Calculated properties

CuNi2In [Cmcm] by SevenNet-l3i5 (machine-learned potential) → heat of formation -0.1 eV per atom
CrMnSe4 [#10], sheet, 2 layers thick by r2SCAN+rVV10 → total magnetic moment per atom 0.9 μB/atom
SnPtS2Se2, neutral S-on-Se antisite (next to 1 Pt and 2 Sn) in a sheet, 36-atom cell, from the pure elements by DFT (r2SCAN) → defect formation enthalpy ΔHf -0.2 eV
Cd2ZnSe3 [Imm2] by HSE12 → computed bandgap energy 2.0 eV [experiment: Cd2ZnSe3 (alloy, P63mc): band gap = 1.99 eV (295 K, photoluminescence)]
ZrS3 [P21/m] by r2SCAN+D3(BJ) → mean interlayer d-spacing 8.910 angstrom
Hf2SSe3 [P21/m], sheet, 2 layers by GLLB-SC → mh* (harmonic average over directions) 0.232 mₑ
Sc4TiAl3 [#123], neutral Sc vacancy, periodic cell with 32 atoms by PBEsol+DMFT → largest long-lived d-shell local moment in the paramagnetic state 1.904 Bohr magnetons, highest instantaneous on-site magnetic moment of the d electrons 2.307 Bohr magnetons
ZrAgAl [P-6m2], (11-20) surface, 4.5 Å film by DFT-PBEsol → density of electronic states g(E) within roughly 0.2 eV on either side of the Fermi level 1.400 states/eV per atom
Cs2AuBr7 [#139] by DFT-PBEsol → heat of formation -1.0 eV per atom
GaAl3N2P2 [P3m1], (11-20) surface, 8.7 Å film by HISS → computed bandgap energy 2.3 eV
MoVS3Se [#8], sheet, 2 layers thick by HSE06+D3(BJ) (remark: doubtful) → electron work function 6.1 eV
Ag9Al2Sn [#123], neutral Ag vacancy (site 3 of 4), periodic cell with 24 atoms by r2SCAN-L → density of electronic states g(E) within roughly 0.4 eV on either side of the Fermi level 0.329 states/eV per atom
Au12AgIn3 [#38], neutral Au vacancy (site 2 of 6), 32-atom supercell, referenced to the pure elements by PET-OMat-S (machine-learned potential) → defect formation enthalpy ΔHf 0.3 eV
FeSi2 [P4/mmm], (110) surface, 9.5 Å film by DFT (r2SCAN) → electron work function 4.9 eV [experiment: FeSi2 (Cmce): work function = 4.7 eV (film, ultraviolet photoelectron spectroscopy)]
Sc2ZnAl [#123], Y dopant on a Sc site, doped with 6.25% yttrium by DFT-PBEsol → density of electronic states g(E) within roughly 0.4 eV on either side of the Fermi level 0.633 states/eV per atom
Sr2IrO3, (100) film, about 7 Å thick (on the ordered crystal's own axes), with Cu for the outermost Ir by DFT (r2SCAN) (remark: doubtful) → total magnetic moment per atom 0.0 μB/atom
(110)-oriented GeSi2 surface [#141], 5.5 Å film with H-terminated surfaces by WC (remark: doubtful: the cells may differ in a second way, such as a distortion that only some of them made, so their differences needn't come from the stated change) → computed lowest direct bandgap 1.899 eV
In5S8 [#119], neutral S vacancy (4-fold site), periodic cell with 26 atoms by r2SCAN+D3(BJ)-ATM+SOC → density of electronic states g(E) within roughly 0.4 eV on either side of the Fermi level 0.082 states/eV per atom
Y4SiAs2Se [I-4m2] by DFT (r2SCAN) → density of electronic states g(E) within roughly 0.2 eV on either side of the Fermi level 0.130 states/eV per atom
TaPd2Cu [I4/mmm], (100) surface, 5.8 Å film by DFT (r2SCAN) → density of electronic states g(E) within roughly 0.2 eV on either side of the Fermi level 1.125 states/eV per atom
CuZnF5 [#15], O dopant on a F site (site 1 of 3), 1 in every 20 substituted by DFT (r2SCAN) (remark: not the ground state; doubtful: the cell isn't fully relaxed) → substitution energy E_sub 2.7 eV
Ta2MoCrN4 [#187] by PBEsol+DMFT → computed bandgap energy 0.0 eV
YSc4InN6 [Pm], neutral N vacancy (next to 1 In and 5 Sc), 24-atom cell, from the pure elements by DFT-PBEsol → defect formation enthalpy ΔHf 2.8 eV
Ag3AsS4 [#121] by DFT-PBEsol (remark: doubtful: the gap is so narrow that the bands may be inverted) → mh* (harmonic average over directions) 0.138 mₑ